Sb2Sr2ZnFe2O8 (space group I4/mmm, tetragonal) by PBE+D3(BJ) -> density 5.951 g/cm³, mean distance to the nearest neighbour 2.099 Å, lattice constant a 3.661 Å, lattice constant c 30.13 Å, mean distance from the Zn site to its 8 nearest neighbours 2.322 Å
MgCdZn2O4 (space group Ima2) by PBEsol+U (remark: doubtful: it includes the strain energy of another functional's geometry) -> energy relative to the Pm order -0.358 meV/atom
Sb2Se2Te, atomically thin sheet by DFT-PBE (remark: without LO-TO splitting) -> top optical phonon 190 cm-1
Ga2AlN3 (space group Imm2), +2% uniaxial strain along [010], other dimensions held by HSE06@PBE -> computed smallest direct gap 3.582 eV; vs lab value: Ga2AlN3 (alloy, P63mc): band gap = 4.09 eV (film, photoluminescence peak)
HfTiCu2Ge2 (space group I4mm) by DFT-r2SCAN -> density of states within about 0.4 eV of the Fermi level 0.344 states/eV per atom
half-Heusler CoZrAs by WC (remark: without LO-TO splitting) -> top optical phonon 257 cm-1
RbInClBr (space group P4mm) by DFT-PBEsol -> mean electron mass 0.32 m_e
ordered Cd0.5Hg0.5Br2 (space group P-4m2, tetragonal) by vdW-DF -> mean electron mass 0.36 m_e
t-zirconium oxide by GW (G₀W₀@PBE) -> computed band gap 5.57 eV; vs lab value: band gap = 5.8 eV (tetragonal)
Hf2Sn2PtTe10 (space group P3m1) by SCAN (remark: doubtful: it includes the strain energy of another functional's geometry) -> energy of formation -0.47 eV/atom
Sn2Au2CuAg (space group Immm, orthorhombic), -0.75% [001] uniaxial strain by PBE+D3(BJ) -> computed band gap 0.00 eV
WC-type molybdenum mononitride, under biaxial strain of +2.4% in the (0001) plane, other dimensions fixed by DFT (LDA) (remark: without LO-TO splitting) -> top optical phonon 490 cm-1